DFT results

With BLYP, we obtain for the V_Sb× defect (site 1 of 3) in In5As2Sb3 [Cm] (cell size N_atoms = 30) (remark: doubtful) a cell spin magnetic moment of 0.004 μB and a maximum local spin moment of 0.001 μB.
With PET-OMat-S (machine-learned potential), we obtain for the (11-20) surface of Hg2PBr [R3m] (6.4 Å film) a surface energy of 0.04 J m⁻².
Calculations on the (100) surface of WTiO4 [I-4m2] (5.9 Å film) with PBE yield a surface energy of 1.17 J m⁻².
With PET-OMat-S (machine-learned potential), we obtain for GaAl3Sb3As [Amm2] a formation energy from the elements of -0.19 eV/atom.
With PBEsol, we obtain for the (100) β-InGaO3 surface (film 12.7 angstroms in thickness) an average distance from each atom to its closest neighbor of 1.907 Å, a slab thickness between the outermost nuclei of 10.63 Å and a shortest interatomic distance of 1.823 Å.
With SevenNet-0 (machine-learned potential), we obtain for Al2InGaO6 [R3] a mean atomic volume of 10.0 Å3/atom.
Calculations on Al3B5N8 [Cm] with HSE03 yield a calculated largest eigenvalue gap in the neighborhood of the Fermi level of 4.169 eV and a calculated HOMO-LUMO energy gap ΔE_HL of 4.169 eV.
Calculations on Ti3O [P-31c] with r²SCAN yield an a-axis lattice constant of 5.132 Å and a c of 9.472 Å. Measurements on it find a = 5.15, c = 9.56 Å (diffraction).
With LDA, we obtain for the (100) Ti2IrNiSi2 surface [Pmn2_1] (film 3.7 angstroms in thickness) a calculated bandgap energy of 0.00 eV.
With PBEsol, we obtain for a (101) surface slab of bismuth oxytelluride (film thickness ~8 Å, plane indexed on the ordered lattice, Sb replacing the outermost Bi atoms) a VBM depth below vacuum of 4.79 eV.
With LDA, we obtain for Sn2GeSi2CN8 [Pm] a formation energy from the elements of -0.36 eV/atom.
With PBE, we obtain for the (010) orthorhombic barium chloride surface (film 9.4 angstroms in thickness) an average distance from each atom to its closest neighbor of 3.070 Å, a slab thickness between the outermost nuclei of 8.271 Å and a shortest interatomic distance of 3.041 Å.
Calculations on an ultrathin sheet of orthorhombic antimony selenide [Pnma] (1-layer slab) with PBE0@PBE yield a VBM depth below vacuum of 5.84 eV. When Sb2Se3 (orthorhombic, Pbnm setting, Pnma) is measured, the ionisation energy is 5.13 eV ((100) face, XPS valence band edge and secondary electron cut-off).
Calculations on Pb4Te3Se [Pm-3m] with PBEsol yield a maximum zone-centre vibrational frequency of the computational cell of 90.38 cm^-1.
With SevenNet-l3i5 (machine-learned potential), we obtain for MgZnLa4O8 [Cmmm] a mean atomic volume of 14.0 Å3/atom.
With PBEsol, we obtain for NaGa4 [I4/mmm] an a-axis lattice constant of 4.201 Å and a c of 11.25 Å. Experimentally, it has a = 4.23, c = 11.272 Å (diffraction).
With WC, we obtain for Bi2FeAlO6 [R3] a calculated largest eigenvalue gap in the neighborhood of the Fermi level of 0.880 eV and a calculated HOMO-LUMO energy gap ΔE_HL of 0.880 eV.
With LDA, we obtain for a neutral Sc-on-Ga antisite in ScGaN2 [R-3m] (28-atom cell) a calculated largest eigenvalue gap in the neighborhood of the Fermi level of 1.088 eV and a calculated HOMO-LUMO energy gap ΔE_HL of 1.088 eV.
Calculations on the (100) face of titanium dioxide(B) [C2/m] (film 11.7 angstroms in thickness) with HSE06 yield a calculated bandgap energy of 4.32 eV. Measurements on TiO2 (TiO2 (B), C2/m) find a band gap of 3.0 eV (n-type).
Calculations on the (101) Ba3In2O6 surface [I4/mmm] (film 4.1 angstroms in thickness) with rev-vdW-DF2 yield a VBM depth below vacuum of 4.62 eV.
With MACE-MPA-0 (machine-learned potential), we obtain for Al3Si [P63/mmc] a mean atomic volume of 15.5 Å3/atom.
With HSE06, we obtain for a (001) film of Sr2CuO4 (about 12 Å thick (on the ordered crystal's own axes), with Ba for the outermost Sr) a calculated bandgap energy of 0.00 eV.
With RPBE, we obtain for the (11-20) Sn2AsI surface [R-3m] (film 6.4 angstroms in thickness) (remark: doubtful: it includes the strain energy of another functional's geometry) a surface energy of 0.27 J m⁻².
With HSEsol, we obtain for KTl2Li3I3Br3 [Cm] (remark: doubtful: it includes the strain energy of another functional's geometry) an excess enthalpy over a mechanical mixture of R3m TlLiIBr and R3m KLiIBr of -0.846 meV atom⁻¹.